## Ge3C in P3m1
GGA-PBE results
volume: 17.8 Å³/atom

## CaIrS2O in Cmcm, at 5 GPa
r²SCAN results
volume: 15.5 Å³/atom

## orthorhombic nickel monosilicide in Pnma, +2% equibiaxial strain in (001)
GFN1-xTB (tight binding) results
remark: doubtful: it relaxed to a cell whose proportions differ from the given one's by over 8%
volume: 14.1 Å³/atom
experiment: unstrained NiSi (Pnma): volume 12.09 Å³/atom (diffraction)

## Si2 Ti1 Zr1 in Cmmm
PET-MAD-S 1.6 (machine-learned potential) results
volume: 16.3 Å³/atom

## CuPt-ordered In2SbAs in R3m, -1.2% biaxial strain in the (0001) plane
GGA-PBEsol results
volume: 30.9 Å³/atom

## germanium-III, +0.75% strain applied along the [110] axis
GGA-PBE results
volume: 21.7 Å³/atom
experiment: unstrained Ge (P43212): volume 20.45 Å³/atom (diffraction)

## FeGa3 in P42/mnm, +1% biaxial strain in the (001) plane
GGA-PBE results
volume: 16.4 Å³/atom
experiment: unstrained FeGa3 (P42/mnm): volume 16.07 Å³/atom (diffraction)

## Mo3 Se8 Ta1 in P-6m2
GFN1-xTB (tight binding) results
volume: 19.8 Å³/atom

## F6 Mn1 Na1 V1 in P42nm, -0.5% equibiaxial strain in (001)
CHGNet 0.3.0 (machine-learned potential) results
volume: 13.4 Å³/atom

## Mn3Fe3Ni4 in P4/mmm, +1.2% uniaxial strain along [110]
PET-OMat-S (machine-learned potential) results
volume: 11.2 Å³/atom

## In6 Se7 in P21/m
r²SCAN results
volume: 26.4 Å³/atom
experiment: In6 Se7 (P21): volume 25.55 Å³/atom (diffraction)

## Al2 Fe1 Lu1 O6 in P4/mmm, under 2.5 GPa pressure
MACE-MPA-0 (machine-learned potential) results
volume: 9.8 Å³/atom

## Nb1 O3 Sn1 in Pm-3m
MACE-MPA-0 (machine-learned potential) results
volume: 14.0 Å³/atom

## Pd1 Pt1 Si2 in Pmn21, +1.2% strain applied along the [100] axis
GGA-PBE results
volume: 15.3 Å³/atom

## SnSi2O6 in C2
GGA-PBEsol results
volume: 14.1 Å³/atom

## Cd1 Mg1 Te2 in P3m1
SevenNet-l3i5 (machine-learned potential) results
volume: 35.5 Å³/atom